* Ta2O5 [Pmmn], (010) surface, 19.7 Å film: LAK electron affinity 4.33 eV [measured: Ta2O5 (phase not stated): electron affinity 3.3 eV]
* Cd2ZnTe3(010) [Imm2], 6.7 Å film: RPBE electron affinity 3.41 eV
* Ge2Sc2Se5 [P-3m1], freestanding sheet, 1 layer: r2SCAN+rVV10 electron affinity 4.93 eV
* wurtzite gallium(III) nitride(10-10) [P6_3mc], 11.2 Å film: PBEsol electron affinity 4.31 eV [measured: electron affinity 4.06 eV ((10-10) face, scanning tunnelling spectroscopy in vacuum)]
* HfO2 [Pca21], (010) surface, 5.0 Å film: r2SCAN electron affinity 3.46 eV [measured: HfO2 (phase not stated): electron affinity 2.7 eV]
* Sn2SbBr(11-20) [P-6m2], 4.3 Å film: r2SCAN electron affinity 4.16 eV
* arsenic(III) telluride (As2Te3) [C2/m], freestanding sheet, 2 layers: optB88-vdW electron affinity 4.23 eV
* wurtzite aluminium phosphide(11-20), 7.7 Å film: HSE06@PBE electron affinity 3.71 eV
* dilead trioxide (Pb2O3) [Cmcm], (010) facet, 5.5 Å film: vdW-DF2 electron affinity 3.94 eV
* magnesium tin nitride (MgSnN2) [R3m], (11-20) facet, 5.1 Å film: PBE+D3(BJ) electron affinity 4.73 eV
* ZrSn3Se8 [P-3m1], sheet, 2 layers: LDA electron affinity 5.99 eV
* Ga5AlP6(010) [Cm], 5.8 Å film: PBE electron affinity 5.11 eV